We ran GFN1-xTB (tight binding) on cubic Ru7Co (space group Fm-3m) (-0.8% equibiaxial strain in (001)) and found that its volume is 13.4 Å³/atom.
We ran rev-vdW-DF2 on 1T-MoS2 (pressurized to 4 GPa) and found that its volume is 16.4 Å³/atom. In experiments on MoS2 (R3m) at ambient pressure, the volume is 17.73 Å³/atom (diffraction).
When triclinic C8H16N2O8S2 (space group P-1) (pressurized to 4.5 GPa) is calculated with HSE06+D3, the volume is 7.9 Å³/atom. As measured, C8H16N2O8S2 (P-1) at ambient pressure has a volume of 9.32 Å³/atom (295 K, diffraction).
When rhombohedral RaSnF6 (space group R-3) is calculated with PET-MAD-S 1.6+D3(BJ) (machine-learned potential), the volume is 15.2 Å³/atom.
We ran r2SCAN meta-GGA on cubic TiO2 (space group Fd-3m) and found that its volume is 24.2 Å³/atom. When TiO2 (P42/mnm) is measured, the volume is 10.41 Å³/atom (diffraction).
When orthorhombic Cd3Hg2Se5 (space group Imm2) is calculated with GGA-PBEsol, the volume is 28.5 Å³/atom.
When tetragonal Ir3CuAl4 (space group I4/mmm) (I4/mmm atomic arrangement with 50% mixed pairs) is calculated with GGA-PBEsol, the volume is 13.3 Å³/atom.
When tetragonal Ca2ZrO4 (space group I4/mmm) is calculated with vdW-DF, the volume is 15.0 Å³/atom.
When rutile-type ZrO2 is calculated with N12, the volume is 12.6 Å³/atom. In experiments on ZrO2 (P21/c), the volume is 11.88 Å³/atom (diffraction).
We ran r2SCAN meta-GGA on tetragonal RbKSc2P2O (space group I4mm) and found that its volume is 22.9 Å³/atom.
We ran GGA-PBEsol on rhombohedral HgZnSSe (space group R3m) and found that its volume is 23.9 Å³/atom.
We ran r2SCAN+D3(BJ) on orthorhombic C4H6S2 (space group Fdd2) and found that its volume is 12.4 Å³/atom.
We ran GGA-PBEsol on tetragonal AgAl2S4 (space group P-42m) (+0.5% equibiaxial strain in (001)) and found that its volume is 21.4 Å³/atom.
We ran r2SCAN meta-GGA on tetragonal CsLaSn2O6 (space group P4/mmm) (ε_[001] = -1%, uniaxial) and found that its volume is 13.9 Å³/atom.
When ZnY2Pd3 (space group P4/mmm) is calculated with r2SCAN+SOC, the volume is 19.0 Å³/atom.
We ran r2SCAN+rVV10 on hexagonal Te2Se (space group P63mc) (ε_[0001] = +3%, uniaxial) and found that its volume is 31.2 Å³/atom.
When tetragonal Pb4CdS3Se2 (space group I4/mmm) (ε_[001] = -1.2%, uniaxial) is calculated with HSE06 hybrid DFT, the volume is 26.7 Å³/atom.
We ran SCAN+rVV10 on orthorhombic TlCrO2Cl2 (space group Pmm2) (spin-unpolarized) and found that its volume is 18.6 Å³/atom.
We ran HSE06 hybrid DFT on orthorhombic Hf3SiO (space group Cmcm) and found that its volume is 15.9 Å³/atom.
When Ga5N2P2As (space group F222) is calculated with r2SCAN meta-GGA, the volume is 16.7 Å³/atom.
We ran PET-MAD-S 1.6 (machine-learned potential) on Pb2SnSTe2 (space group I4/mmm) (at 3 GPa) and found that its volume is 30.0 Å³/atom.
We ran PET-OMAD-S (machine-learned potential) on orthorhombic TaMoPt8 (space group Cmmm) and found that its volume is 15.2 Å³/atom.
When MgHg3S2Se2 (space group R3m) is calculated with r2SCAN meta-GGA, the volume is 27.0 Å³/atom.
We ran GGA-PBEsol on triclinic Mg4TeSeS10 (space group P-1) (pressurized to 3 GPa) and found that its volume is 19.6 Å³/atom.